First-principles data

wurtzite CdS in P6$_3$mc, No. 186, under 3 GPa by r²SCAN -> atomic volume 24.2 Å³ per atom [expt.: CdS (P63mc) at ambient pressure: volume 25.12 Å³/atom (diffraction)]
gamma′-Co$_4$N, non-spin-polarized by GGA-PBEsol -> lattice parameter a 3.630 angstrom, D$_{calc}$ 8.667 g/cm3, mean distance to the closest neighbouring atom 1.966 angstrom [expt.: Co4N (Pm-3m): a = 3.738 Å]